1. Pd3Nb2S8 (palladium niobium sulfide) in P-3m1, #164: r2SCAN+D3(BJ) volumetric mass density 4.077 g/cm3, mean nearest-neighbor separation 2.290 Å, lattice parameter a 7.206 Å, unit-cell edge length c 6.898 Å, avg. NN distance at the Nb site (4 neighbors) 2.281 Å
2. TaPt2SSe5 in P3m1: rVV10 B0 46 GPa
3. Pb2HfTiO6 (lead hafnium titanium oxide) in P4/mmm, #123: r²SCAN threshold energy for strong absorption (10 per micrometer) 3.441 eV, optical reflectance for 589 nm light 21.78 %, real refractive index (589 nm) 2.750, optical extinction coefficient at a wavelength of 589 nm 0.000, real refractive index (193 nm) 2.477, optical extinction coefficient at a wavelength of 193 nm 1.472
4. pyrite-type SiN2, uniaxial strain ∥ [001]: +2.4%, transverse dimensions constant: r²SCAN energy difference ΔE with respect to the unstrained lattice 8.995 meV/atom, applied uniaxial stress (σ > 0 for tension) 16.47 GPa
5. FeCoNi6 in P4/mmm: r²SCAN B0 215 GPa
6. SrLi6Zn4 in P-6m2, on the lattice of SrMg6Zn4: GGA-PBEsol D(E) averaged from about 0.4 eV below to about 0.4 eV above EF 0.501 states/eV per atom, G_Hill 8.20 GPa, E_VRH 21.29 GPa, second-order elastic constant C11 28.29 GPa, second-order elastic constant C12 8.44 GPa, second-order elastic constant C13 15.83 GPa
7. Ti3Ir intermetallic in Fm-3m, #225: LDA (remark: not the ground state) D(E) averaged from about 0.2 eV below to about 0.2 eV above EF 1.612 states/eV per atom, mean Fermi velocity ⟨vF⟩ 3.009 10⁵ m/s, largest local spin magnetic moment μ_spin 0.000 μB
8. Ag2AlGaO4 (silver aluminum gallium oxide) in P2/m, #10: TASK (remark: doubtful) hole effective mass mh* harmonically averaged over directions 0.809 m₀
9. infinite-layer LaNiO2, uniaxially strained by +0.8% along [001]: GGA-PBEsol (remark: doubtful) cell volume per atom 12.7 A^3/atom
10. MnIr5 intermetallic in Cmmm, #65: PET-OMat-S (machine-learned potential) G_Hill 185.6 GPa, E_VRH 442.8 GPa, ν (Hill average) 0.193, longitudinal wave velocity of the polycrystalline aggregate 4.952 km s⁻¹, shear sound speed (polycrystalline) 3.054 km s⁻¹, Debye temperature from elastic constants 414.9 K
11. Y6Au4AlGa intermetallic in Cmmm, #65: r²SCAN cell volume per atom 23.1 A^3/atom
12. C4H8N2O4 in C2/m, at 6 GPa: HSE06+D3 cell volume per atom 7.8 A^3/atom [experimental value: C4H8N2O4 (C2/m) at ambient pressure: volume = 9.35 Å³/atom (diffraction)]
13. GaAl3P3As in Pm: r²SCAN CBM effective mass 0.35 m₀
14. Na2InBiCl6 in R3: PET-OMat-S (machine-learned potential) (remark: without LO-TO splitting) highest-frequency Γ mode without LO–TO splitting 237 cm-1
15. RePtS2Se2 in Cm: r2SCAN+D3(BJ) formation energy from the elements -0.22 eV per atom
16. Ca3Ag2Sn2Sb4 (calcium silver tin antimonide) in P-3m1, #164: LDA D(E) averaged from about 0.4 eV below to about 0.4 eV above EF 0.171 states/eV per atom